Computed values

DFT (PBE) predicts that beta-trigermanium tetranitride(0001) [P63/m] (7.8-Å-thick slab) has an ionisation energy of 5.94 eV.
LAK gives a sheet of PtS2 an ionisation energy of 6.77 eV.
PBE+D3(BJ) predicts that a sheet of GaGeTe [R-3m] (2 layers) has an ionisation energy of 4.66 eV.
PBE+D3(BJ) predicts that a two-dimensional (2D) nanosheet of SnSb2Se2Te2 [R3m] (layer count 1) (remark: doubtful) has an ionisation energy of 5.02 eV.
PBE+D3(BJ) gives ordered InAs0.5Sb0.5(11-20) [R3m] (11.2-Å-thick slab) an ionisation energy of 4.58 eV.
Experimentally, Bi2Te3 (R-3m) has an ionisation energy of 5.3 eV (photoemission threshold). HSE06@PBE gives a sheet of Bi2Te3 [R-3m] (2 layers) an ionisation energy of 5.08 eV.
SCAN predicts that the (100) surface of LiBiSeTe [Pmn21] (8.9 Å film) has an ionisation energy of 4.97 eV.
HSE06+D3(BJ) predicts that Li4AuCuSb2(11-20) [R3m] (11.3-Å-thick slab) has an ionisation energy of 3.63 eV.
PBE+D3(BJ) predicts that a two-dimensional (2D) nanosheet of tetradymite-type Bi2SeTe2 [R-3m] (2-layer-thick film) has an ionisation energy of 5.09 eV.
DFT (PBE) gives the (100) surface of PbSiGe2 [Pmn21] (8.4 Å film) an ionisation energy of 4.61 eV.
DFT (PBE) predicts that In6AsP2Sb3(10-10) [P31m] (6.7-Å-thick slab) has an ionisation energy of 5.01 eV.
r²SCAN+D3(BJ)-ATM predicts that ordered Hf0.5Ti0.5O2(001) [P2/c] (5.1-Å-thick slab) has an ionisation energy of 7.09 eV.
DFT (r2SCAN) predicts that the (010) surface of Ta2O5 [Pmmn] (6.6 Å film) has an ionisation energy of 5.90 eV.
DFT (LDA) gives the (11-20) surface of Al2NP [P3m1] (7.0 Å film) an ionisation energy of 5.40 eV.
DFT (r2SCAN) gives a sheet of WMoO6 [Pm] (2 layers) (remark: doubtful) an ionisation energy of 9.11 eV.
HSE06@PBE gives a sheet of ZrSSe [P3m1] (1 layer) an ionisation energy of 6.33 eV.
PBE0@PBE gives cubic CsO4Cl(110) [F-43m] (8.6-Å-thick slab) (remark: doubtful: the cell's symmetry or starting geometry may have kept it from a lower structure) an ionisation energy of 8.37 eV.
DFT (LDA) gives the (010) surface of Mg4Se3Te [Cm] (8.6 Å film) an ionisation energy of 6.29 eV.
In experiments on ZnS (phase not stated), the ionisation energy is 7.5 eV. PBEsol+D3(BJ) predicts that 2H-zinc monosulfide(10-10) (13.3-Å-thick slab) has an ionisation energy of 6.02 eV.
DFT (PBEsol) gives the (010) surface of scotlandite (lead sulphite) (10.6-Å-thick slab) an ionisation energy of 6.16 eV.
In the lab, GaN (P63mc) shows an ionisation energy of 7.5 eV (p-type; sum of electron affinity and band gap). HSE06@PBE predicts that wurtzite gallium mononitride(10-10) (5.6-Å-thick slab) has an ionisation energy of 6.58 eV.
hybrid DFT (HSE06) gives a two-dimensional (2D) nanosheet of BiSb3Se6 an ionisation energy of 5.81 eV.
HSE06@PBE predicts that Ge2Si(001) [Cmcm] (hydrogen-terminated film, 9.9 Å thick) has an ionisation energy of 4.70 eV.
PBE+D3(BJ) gives a two-dimensional (2D) nanosheet of Bi2SbAsSeTe5 [Pm] (layer count 1) an ionisation energy of 5.00 eV.
revTPSS predicts that the (10-10) surface of bromellite (beryllium monoxide) (9.3-Å-thick slab) has an ionisation energy of 7.07 eV.
DFT (PBE) gives a two-dimensional (2D) nanosheet of Sc2SeTe2 an ionisation energy of 5.29 eV.
As measured, TiO2 (P42/mnm) has an ionisation energy of 7.36 eV (single crystal, (001) face, photoelectron spectroscopy). DFT (r2SCAN) gives the (101) surface of rutile (titanium(IV) oxide) (9.9-Å-thick slab) an ionisation energy of 7.02 eV.
As measured, the (110) surface of GaAs (F-43m) has an ionisation energy of 5.47 eV ((110) face). DFT (PBEsol) gives ZB gallium monoarsenide(110) (4.0-Å-thick slab) an ionisation energy of 5.26 eV.
DFT (PBE) gives Hf_Zr^0 in a sheet of ordered Hf0.5Zr0.5S2 (periodic cell with 36 atoms) an ionisation energy of 6.34 eV.
DFT (PBE) predicts that beta-carborundum(110) (hydrogen-terminated film, 6.2 Å thick) has an ionisation energy of 5.17 eV.
DFT (PBE) predicts that Sr2PbO4-type dicadmium stannate(010) (14.9-Å-thick slab) has an ionisation energy of 5.80 eV.
DFT (PBEsol) gives BaNCSCl(010) [P21/m] (4.6-Å-thick slab) an ionisation energy of 6.48 eV.